- zincblende indium arsenide, +2% axial strain in the [111] direction: PBE (remark: without LO-TO splitting) highest zone-center phonon frequency 199 cm⁻¹ [experiment: unstrained InAs (zincblende, F-43m): highest zone-centre phonon = 217.4 cm⁻¹ (300 K, polarized micro-Raman)]
- MnFe2Ir4Ni5 (space group Pmmm): PET-OMat-S (machine-learned potential) (remark: without LO-TO splitting) highest zone-center phonon frequency 248 cm⁻¹
- NaZnCO₃F (space group P6̄m2): LDA (remark: without LO-TO splitting) highest zone-center phonon frequency 1514 cm⁻¹
- Cs₃La₃Si₂Cl₄ (space group Cc): PBE (remark: without LO-TO splitting) highest zone-center phonon frequency 296 cm⁻¹